Computed values

| compound | space group | system | experiment | functional | remark | average volume per atom [Å³/atom] |
|---|---|---|---|---|---|---|
| MgZnO2 | Pmc21 | - | - | MACE-MPA-0 (machine-learned potential) | - | 12.2 |
| orthorhombic CaZn3O4 | Fmm2 | I-42m site ordering | - | PBEsol | doubtful: it relaxed to a cell whose proportions differ from the given one's by over 8% | 13.0 |
| trigonal TaNbN2 | P3m1 | - | - | PBEsol | - | 12.8 |
| rock-salt AgBr | Fm-3m | - | volume 24.07 Å³/atom (diffraction) | LDA | - | 21.8 |
| TiCo2Al | P4/mmm | - | - | MACE-MPA-0 (machine-learned potential) | - | 12.5 |
| trigonal GaInNSb | P3m1 | 0.5 GPa | - | rVV10 | - | 20.9 |
| tetragonal ScMn5Sn2C2 | I4/mmm | - | - | PBEsol | - | 13.7 |
| MgZnTe2 | R3m | -1% uniaxial strain along [11-20] | - | PBEsol | - | 30.5 |